Computed values

In the lab, KAuF4 (I4/mcm) shows a volume of 17.01 Å³/atom (diffraction). With r²SCAN, we obtain for cubic KAuF4 (potassium tetrafluoroaurate) (space group Pm-3m, No. 221) an average volume per atom of 23 A^3/atom.